formula	space group	system	theory	calculated band gap [eV]	lab value
L12-ordered Pt3Co	-	-	LDA (VWN)	0.00	-
ZrHfGe2	P21/m	(4,4) superlattice	hybrid DFT (HSE06)	0.00	-
Mn2SSe2	-	freestanding sheet, bilayer, parallel stacking, Se over S	hybrid DFT (HSE06)	0.00	-
Bi2Cd2SrBaH2	P4mm	(1,1) superlattice	PBEsol+D3(BJ)	0.00	-
Ru2Ni4Al2C	P4/mmm	-	DFT (r2SCAN)	0.00	-
Cs2SnGeI6	Fm-3m	1 + 1 superlattice	optB86b-vdW	0.29	Cs2SnGeI6 (alloy, R3m): band gap 1.5 eV (film, optical absorption)
AuLa2LiO2Te2	P-4m2	-	DD-RSH-CAM	2.35	-
Ta2Zr2SeSTe6	P3m1	(1,1) superlattice	M06-SX	0.00	-
GaFeRuCr	F-43m	-	DFT (r2SCAN)	0.00	-
Nb4Se3S3	Pm	(1,1) superlattice	DFT (LDA)	0.00	-
2H-ScCuO2	P63/mmc	-	hybrid DFT (HSE06)	3.70	ScCuO2 (phase not stated): band gap 3.5 eV
MoP2	Cmc21	-	r2SCAN+D3(BJ)	0.00	band gap 0 eV (orthorhombic Cmc21, metallic, no gap)